First-principles data

Formula, Space group, System, Functional, Remark, Result, experimental value
Hf1 O1 Ti1, No. 156, -, GGA-PBEsol, -, volume 13.5 Å³ per atom, -
Al1 O3 Y1, No. 74, -, r2SCAN+D3(BJ), without LO-TO splitting, top optical phonon 789 cm⁻¹, -
As1 Be1 Ca1 H1, No. 156, on the lattice of SrBeAsH, r²SCAN, -, calculated band gap 1.78 eV, -
In2Al5As4Sb3, R3m, on the lattice of Ga2Al5As4Sb3, HSE, -, calculated band gap 0.55 eV, -
Cr3Si, Pm-3n, -3.6% biaxial strain in the (110) plane, PET-OMat-S (machine-learned potential), -, volume 11.0 Å³ per atom, unstrained Cr3Si (Pm-3n): volume 11.81 Å³/atom (diffraction)
Ba1 Ga2 Mg1 Zn1, No. 119, on the lattice of BaZnGa2Al, LDA, -, density of states within about 0.2 eV of the Fermi level 0.445 states/eV per atom, -
kesterite Ag2ZnGeS4, No. 82, -, GGA-PBEsol, -, volume 20.9 Å³ per atom, -
MnPt3Ga2, P-3m1, -, HSE12, not the ground state, density of states within about 0.2 eV of the Fermi level 0.272 states/eV per atom; spin polarisation near the Fermi level -1.00 %; largest spin moment on one atom 4.493 μB, -